Task: estimate the r²SCAN+rVV10 result for a MnAu<sub>4</sub>Ag(101) slab [P4/mmm, tetragonal] (6.3 Å thick) (remark: not the ground state).
Answer: mean density of states in a window of roughly ±0.2 eV centred on E<sub>F</sub> 0.330 states/eV per atom, near-E<sub>F</sub> spin polarization -7.66 % and maximum atom-resolved spin moment 4.376 μ_B

Task: estimate the OFR2 result for a neutral Au-on-In antisite defect in Ca<sub>3</sub>Au<sub>2</sub>AgIn<sub>3</sub> [P31m, trigonal] (pure-element reservoirs, 27-atom supercell) (remark: doubtful: it includes the strain energy of another functional's geometry).
Answer: defect formation enthalpy ΔH<sub>f</sub> -0.06 eV

Q: What does HSE06 hybrid DFT give for Zr substituting for Sr (9-fold site) in n = 3 Ruddlesden–Popper Sr<sub>4</sub>Ti<sub>3</sub>O<sub>10</sub> (Zr doping level: 12.5%) (remark: doubtful: the moment doesn't fit the electron count, so bands are partly filled on this k-mesh)?
A: The computed largest energy gap near the Fermi level is 3.018 eV, the computed E<sub>LUMO</sub> − E<sub>HOMO</sub> is 0.000 eV, the total spin magnetic moment of the cell is 1 μ_B and the maximum atom-resolved spin moment is 0.395 μ_B.
In the lab, Sr4Ti3O10 (I4/mmm) shows a band gap of 3.39 eV (film, 49.3 nm, in the basal plane, ellipsometry and reflectivity).

Task: estimate the HSE06 hybrid DFT result for a HgZn<sub>2</sub>S<sub>3</sub>(11-20) slab [R3m, rhombohedral] (3.9 Å thick).
Answer: average nearest-neighbor distance 2.293 Å, film thickness (nucleus to nucleus) 2.652 Å and minimum nearest-neighbour distance 2.257 Å

Task: estimate the HSEsol result for a Ti<sub>8</sub>Ta(110) slab [I4/mmm, tetragonal] (12.2 Å thick).
Answer: computed bandgap energy 0.00 eV

Task: estimate the BEEF-vdW result for Co substituting for In (site 2 of 2) in epsilon-InSe (1 of 16 replaced).
Answer: total spin magnetic moment of the cell 1.999 μ_B and maximum atom-resolved spin moment 1.913 μ_B

Q: What does SevenNet-0 (machine-learned potential) give for Zr<sub>3</sub>Co<sub>4</sub>Ge<sub>4</sub> [Immm, orthorhombic]?
A: The heat of formation is -0.65 eV atom⁻¹.

Q: What does DFT (PBEsol) give for a (010) film of MgCoGa<sub>2</sub> (~7 Å thick, indexed on the ordered crystal's axes, outermost Ga replaced by In)?
A: The mean density of states in a window of roughly ±0.2 eV centred on E<sub>F</sub> is 0.661 states/eV per atom.

Q: What does DFT (PBEsol) give for Pb<sub>2</sub>CdS<sub>3</sub> [Imm2, orthorhombic]?
A: The V/N is 24.3 Å^3/atom.

Task: estimate the HSE06 hybrid DFT result for a ZrS<sub>2</sub>(100) slab [P2<sub>1</sub>/m, monoclinic] (14.4 Å thick).
Answer: γ<sub>surf</sub> 0.18 J/m2

Task: estimate the PET-OMat-S (machine-learned potential) result for a neutral vacancy on the Hf sublattice (11-fold site) in Hf<sub>6</sub>NiSe<sub>2</sub> [P31m, trigonal] (pure-element reservoirs, 27-atom supercell).
Answer: defect formation enthalpy ΔH<sub>f</sub> 1.25 eV

Q: What does r2SCAN meta-GGA give for ZnGeO<sub>3</sub> ilmenite?
A: The computed largest energy gap near the Fermi level is 3.116 eV and the computed E<sub>LUMO</sub> − E<sub>HOMO</sub> is 3.116 eV.

Task: estimate the MACE-MPA-0 (machine-learned potential) result for a Ni<sub>3</sub>Te<sub>2</sub>Se<sub>4</sub>(110) slab [C2/m, monoclinic] (10.8 Å thick).
Answer: γ<sub>surf</sub> 0.58 J/m2

Q: What does PBEsol+DMFT give for a TaCrGe(10-10) slab [P-62m, hexagonal] (5.8 Å thick)?
A: The largest long-lived d-shell local moment in the paramagnetic state is 2.455 μ_B and the maximum short-time (τ = 0) d-shell moment is 3.032 μ_B.

Q: What does DFT-LDA give for Mn substituting for Ca in CaGe<sub>2</sub>O<sub>5</sub> [Pbam, orthorhombic] (1 of 4 replaced)?
A: The total spin magnetic moment of the cell is 5 μ_B and the maximum atom-resolved spin moment is 4.816 μ_B.

Task: estimate the r2SCAN meta-GGA result for CdNi3O4 [Pm-3n].
Answer: mean density of states in a window of roughly ±0.4 eV centred on E<sub>F</sub> 0.321 states/eV per atom